| formula | space group | case | theory | remark | result | measured |
|---|---|---|---|---|---|---|
| GaNa3TeO6 | C2, #5 | - | HSE06 | - | theoretical E_g 4.49 eV | - |
| titanite (TiCaSiO5) | C2/c, #15 | - | r²SCAN+U | - | net magnetic moment μ 0.00 Bohr magnetons per atom | - |
| Li2CoMnO4 | P2/m | - | r²SCAN+U | - | maximum local magnetic moment 2.67 μ_B; spontaneous magnetization 0.00 T; min(E_non-FM) − E_FM -39 meV per magnetic atom | - |
| Be3FeMo2 | P63/mmc, #194 | - | r2SCAN | - | heat of formation -0.19 eV per atom | - |
| AlMg3Yb4 | Im-3m, #229 | - | r2SCAN | - | bulk modulus 35 GPa | - |
| CaSrF4 | P4/mmm, #123 | compare: mixture | RPBE against the same mixture | - | RPBE reaction energy for formation from the competing phases 14 meV atom⁻¹ | - |
| Ba2LiNaF6 | Fm-3m, #225 | - | r²SCAN+rVV10 | - | V/N 13.3 A^3/atom | - |
| Fe2Rb2O5 | C2/m, #12 | - | r²SCAN+U | - | theoretical smallest valence-to-conduction band separation at the same k-point 1.15 eV | - |
| AuTi2N MAX phase | - | - | r2SCAN | - | V/N 13.3 A^3/atom | - |
| PbAu2(CN)4 | P4/mmm | - | r2SCAN | - | heat of formation 0.32 eV per atom | - |
| SnMgP2 | P-4m2, #115 | - | r²SCANh | - | V/N 24.7 A^3/atom | - |
| FeNdN2 | P3121, #152 | - | r2SCAN | 4f moments left out | net magnetic moment μ 0.00 Bohr magnetons per atom | - |
| Sn3NiCa | I4mm, #107 | - | r2SCAN | - | theoretical E_g 0.00 eV | - |
| Li2SiN2 | I-42d, #122 | - | r2SCAN | - | modulus of elasticity in shear 94 GPa; Young's modulus E 221 GPa | - |
| Ni2AgRbF6 | R32, #155 | - | r2SCAN | - | V/N 12.8 A^3/atom | - |
| LiGe2N3 | Imm2 | - | r2SCAN | - | calculated density 4.90 g/cm^3; atomisation energy per atom 4.37 eV per atom | - |
| MnLu6Te2 | P-62m, #189 | - | r2SCAN | - | net magnetic moment μ 0.15 Bohr magnetons per atom | - |
| FeMgGe2O6 | C2/c, #15 | - | r²SCAN+U | - | calculated density 4.79 g/cm^3; ΔE vs. competing phases 9 meV atom⁻¹ | - |
| AcOBr | P4/nmm, #129 | - | HSE06 | - | theoretical E_g 5.35 eV | - |
| CrAlO3 | R-3, #148 | - | PBE | - | V/N 9.3 A^3/atom | - |
| Fe6ScGe4 | R-3m, #166 | - | r2SCAN | - | heat of formation -0.23 eV per atom | - |
| AgCrF3 | C2/c | - | r²SCAN+U | - | calculated density 5.44 g/cm^3 | - |
| FeMnSiO4 | Cmc21, #36 | - | HSE06 | - | V/N 10.6 A^3/atom | - |
| chalcopyrite SnCdAs2 | - | - | r²SCAN+rVV10 | - | net magnetic moment μ 0.00 Bohr magnetons per atom | - |
| Ta2SiO7 | P21, #4 | - | PBE | - | V/N 13.8 A^3/atom | - |
| Pt3Cd4Ga2 | I4/mmm | - | r2SCAN | - | theoretical E_g 0.00 eV | - |
| OsLaC | P42/mmc, #131 | - | PBE | - | calculated density 9.92 g/cm^3; ΔE vs. competing phases 189 meV atom⁻¹; atomisation energy per atom 6.87 eV per atom; density of states at the Fermi level 0.64 per eV per atom | - |
| Rh5GdLi3B | P2/m, #10 | - | r2SCAN | - | V/N 13.8 A^3/atom | - |
| Cs2HfCl6 | Fm-3m | - | HSE06 | - | theoretical smallest valence-to-conduction band separation at the same k-point 5.53 eV | optical gap = 5.6 eV (powder, photoluminescence excitation maximum of the intrinsic 375 nm emission) |
| SnCdAg2Te4 | I-42m, #121 | - | r²SCAN+rVV10 | - | heat of formation -0.22 eV per atom | - |
| Eu2BN2I | C2/m, #12 | - | r2SCAN | - | net magnetic moment μ 2.33 Bohr magnetons per atom | - |
| InRb3S3 | C2/m, #12 | - | r²SCAN+rVV10 | - | heat of formation -1.28 eV per atom | - |